* CaB2GeO6 (space group R-3), Cr substituting for Ge, 1 in 4: optB86b-vdW theoretical energy separation between the highest filled and lowest empty states 0.079 eV
* Mg2PtPd3 (space group Cmmm): PET-OMat-S (machine-learned potential) E_f -0.59 eV per atom
* Co2Pd2Ni3 (space group Imm2), (0 1 0) surface, 8.8 Å thick: DFT (LDA) (remark: doubtful: it includes the strain energy of another functional's geometry) surface energy 2.92 J/m²
* La8As5P (space group I-4), neutral As vacancy (V_As) (site 2 of 2), periodic cell with 28 atoms: DFT (r2SCAN) average outward relaxation of the first-neighbor shell around the defect 0.037 Å, maximum change in position of a host atom 0.091 Å
* Sc3NiC4 (space group Immm), (100) surface, 3.4 Å film: r2SCAN+rVV10 work function φ 3.20 eV
* FrLi2As, (010) surface slab, approximately 14 Å thick, indexed in the unit cell of the ordered structure: hybrid DFT (HSE06) ionization potential 2.98 eV
* Zr2VTe6 (space group C2/m), two-dimensional (2D) nanosheet, 1L nanosheet: HSE06+D3(BJ) electronic density of states near the Fermi level (within about 0.2 eV) 0.157 states/eV per atom, DOS spin polarization near E_F 6.05 %, largest local magnetic moment (spin contribution) 2.048 μ_B
* Y2CoNi3Si2Ge2 (space group I212121): DFT (PBEsol) mean atomic volume 14.8 Å3/atom
* Ag2SiAs2 (space group I-42d), (1 1 0) surface, 7.2 Å thick: hybrid DFT (HSE06) theoretical electronic band gap 1.46 eV
* PtIn2 (space group Fm-3m), Ga substitutional on In (Ga_In), 3.85% Ga doping: DFT (r2SCAN) unit-cell parameter a 6.387 Å, average bond length at the dopant site (4 nearest neighbors) 2.652 Å, relative variation of the volume per atom -0.784 %
* Ca4Sn2S3O5 (space group Pm): hybrid DFT (HSE06) ρ 3.901 g/cm^3, nearest-neighbor distance averaged over all atoms 2.261 Å, unit-cell parameter a 6.657 Å, unit cell dimension b 3.467 Å, c lattice constant 10.91 Å, interaxial angle β in the conventional cell 104.1 deg
* Mg3CdZn4O8 (space group P3m1), neutral Zn vacancy (site 1 of 4), 48-atom cell: hybrid DFT (HSE06) (remark: doubtful: the step to a band edge, which was taken from another method's bands, may not hold here) theoretical energy separation between the highest filled and lowest empty states 0.000 eV
* CsKCd2P2 (space group P-3m1): vdW-DF-cx theoretical widest gap in the density of states around E_F 0.355 eV, theoretical energy separation between the highest filled and lowest empty states 0.355 eV
* Co4Pt2Cu (space group R-3m): EAM (force field) (remark: without LO-TO splitting) highest phonon wavenumber at q = 0 (without LO–TO splitting) 280 cm^-1
* CaPt4Ga6 (space group P-6m2), Ag substitutional on Pt (Ag_Pt) (10-fold site), substitution level 1/12: hybrid DFT (HSE06) (remark: doubtful) substitution energy 1.78 eV
* Ca2Ni2Ga3 (space group C2/m): MACE-MPA-0 (machine-learned potential) min. optical phonon freq. at Γ (imag. as negative) 87.67 cm^-1
* HfAu2Zn (space group Fm-3m): OFR2 electronic density of states near the Fermi level (within about 0.2 eV) 0.416 states/eV per atom, Fermi velocity averaged over the Fermi surface 7.298 10⁵ m/s
* wurtzite InSb (space group P63mc): PET-OMAD-S+D3(BJ) (machine-learned potential) c44 15.71 GPa, Voigt-Reuss-Hill Poisson ratio ν_VRH 0.312, speed of sound (longitudinal, polycrystalline) 3.352 km s⁻¹, polycrystalline transverse sound velocity 1.752 km s⁻¹, Debye temperature derived from elastic moduli 181.2 K; vs observed: InSb (F-43m): Poisson's ratio = 0.298 (isotropic average of measured elastic constants), longitudinal speed of sound = 3.59 km/s (293 K), transverse speed of sound = 1.91 km/s (293 K), Debye temperature = 206 K (calorimetric, limit T to 0 K)
* Ca3Pd7Ag2 (space group C2/m), neutral Ca vacancy (16-fold site), 36-atom cell: r2SCAN+SOC electronic density of states near the Fermi level (within about 0.4 eV) 0.452 states/eV per atom
* CaZn3Ga (space group I4mm), Sn substitutional on Ga (Sn_Ga), substitution level 1/5: DFT (PBEsol) substitution energy 0.01 eV
* Y5SnS4 (space group I4/m): DFT (PBEsol) (remark: without LO-TO splitting) highest phonon wavenumber at q = 0 (without LO–TO splitting) 289 cm^-1
* BeAg2SiSe4 (space group I-4), Mn substitutional on Ag (Mn_Ag) (site 1 of 2), 25% Mn doping: PBEsol+DMFT highest long-lived on-site d-electron moment in the paramagnetic (PM) phase 3.913 μ_B, highest instantaneous on-site magnetic moment of the d electrons 3.958 μ_B
* SrAg2S2 (space group Fddd), K substituting for Sr, 1 in 6: PET-OMat-S (machine-learned potential) substitution energy 2.36 eV
* Y2Pt (space group Pnma): hybrid DFT (HSE06) (remark: doubtful: it includes the strain energy of another functional's geometry) E_f -1.05 eV per atom